Simulation summary

formula & symmetry & system & method & remark & result & measured \\
\hline
HfSSe & P3m1 & +0.75% uniaxial strain along [1-100] & GW (G0W0 from PBE) & - & calculated band gap 1.28 eV & - \\
Rb₂CsScF₆ & I4/m, tetragonal & biaxial ε∥ = -2.4%, (110) plane & DFT-PBEsol & - & mean electron mass 0.50 m_e & - \\
AgCuAl₂ & Cm, monoclinic & - & DFT-PBE & - & volume 15.4 Å³/atom & - \\
Fe₄Ti₄Si₇ & I4/mmm, tetragonal & - & DFT-PBE & - & lattice constant a 12.65 Å; lattice constant c 4.876 Å & - \\
Ga₂AlN₃ & P6₃mc, hexagonal & - & DFT (LDA) & doubtful: it includes the strain energy of another functional's geometry & energy relative to the P3m1 order with 17% unlike pairs 0.023 meV/atom & - \\
Mg₇PbSe₆Te₂ & Amm2, orthorhombic & uniaxial [001] strain of +2.4% & PBE+D3(BJ) & - & hole mass (harmonic mean over directions) 2.156 m_e; energy relative to the unstrained cell 1.003 meV/atom; uniaxial stress, positive in tension 0.463 GPa & - \\
Zr₂GeSiO₈ & P-4m2, tetragonal & biaxial ε∥ = +1.5%, (100) plane & DFT-PBEsol & - & lattice constant c 8.516 Å; density 2.302 g/cm³; mean distance to the nearest neighbour 1.733 Å; shortest distance from Ge to its first shell of neighbours 1.744 Å; longest distance from Ge to its first shell of neighbours 1.746 Å; strain normal to the (100) plane -1.984 % & - \\
In2Al3Sb2As3 & R3m & at 2 GPa & DFT (r2SCAN) & - & lattice constant a 4.219 Å; lattice constant c 52.02 Å; density 4.838 g/cm³; mean distance to the nearest neighbour 2.535 Å; mean distance from the Sb site to its 4 nearest neighbours 2.673 Å & - \\
Cu₂NiBi & Fm-3m, cubic & - & DFT-PBEsol & without LO-TO splitting & top optical phonon 161 cm-1 & - \\
GeSi₇C₈ & Pm, monoclinic & - & DFT (r2SCAN) & - & lowest optical phonon at the zone centre (negative if imaginary) 167.8 cm⁻¹; mean electronic relative permittivity 6.744; long-wavelength refractive index (mean over directions) 2.597 & - \\
Pt₂In₃Sn & R3m, rhombohedral & - & DFT-PBE & - & volume 22.8 Å³/atom & - \\
Al2NP & P-4m2 & - & DFT-PBEsol & - & density of states within about 0.2 eV of the Fermi level 0.103 states/eV per atom & - \\
CoCu & P-3m1, trigonal & - & EAM (force field) & - & lowest optical phonon at the zone centre (negative if imaginary) 79.73 cm⁻¹ & - \\
Pd4GeSi3 & P21 & - & DFT-PBEsol & - & volume 14.9 Å³/atom & - \\
MgAg₂SiTe₄ & Aem2, orthorhombic & - & PBEsol+D3(BJ) & doubtful: it includes the strain energy of another functional's geometry & energy relative to the I-4 order 71.86 meV/atom & - \\
ScInAlN₃ & P3m1, trigonal & - & DFT-PBE & doubtful: it includes the strain energy of another functional's geometry & energy of formation -0.81 eV/atom & - \\
ZrTiSn2S8 & C2/m & - & DFT-PBEsol & - & energy of formation -0.89 eV/atom & - \\
Mg₆SnO₇ & R-3m, rhombohedral & - & r2SCAN+rVV10 & doubtful: it includes the strain energy of another functional's geometry & energy of formation -2.65 eV/atom & - \\
TlI & Cmcm, orthorhombic & - & DFT-PBEsol & - & calculated band gap 2.00 eV & band gap = 2.79 eV \\
Cs2Se & P63/mmc & - & revPBE+D3(BJ) & doubtful: it includes the strain energy of another functional's geometry & energy of formation -1.04 eV/atom & - \\
NiAs-type NiBi & P63/mmc & -1.6% biaxial strain in the (11-20) plane & DFT-PBEsol & - & volume 18.6 Å³/atom & - \\
hcp Cu & P6₃/mmc, hexagonal & - & revPBE & - & volume 12.2 Å³/atom & Cu (Fm-3m): volume = 11.60 Å³/atom (diffraction) \\
Mo3Co & P4/mmm & - & DFT-PBEsol & - & energy of formation 0.17 eV/atom & - \\
CuPt-ordered InAlP₂ & R3m, rhombohedral & - & PET-OMat-S (machine-learned potential) & - & volume 23.5 Å³/atom & - \\